Compound	Symmetry	Case	Method	V/N [Å^3/atom]	measured
AuBS2	P3m1	-	SevenNet-0 (machine-learned potential)	16	-
AgCuAl3	P3m1	-	PET-OMat-S (machine-learned potential)	17	-
K2Se5	P212121	-	PBE	33	-
orthorhombic W3MoGeSi7	Amm2	biaxially strained by +1.5% in the (010) plane	PET-OMat-S (machine-learned potential)	14	-
tetragonal Pb2CuWS6	I4/m	-	PET-MAD-S 1.6 (machine-learned potential)	21	-
α-cristobalite SiO2	P41212	-	PBE	14	volume = 14.36 Å³/atom (301 K, diffraction)
orthorhombic Nb3ZrO8	Cmmm	-	r2SCAN	10	-
β-Si3N4	P63/m	-	GFN1-xTB (tight binding)	11	volume = 10.39 Å³/atom (150 K, diffraction)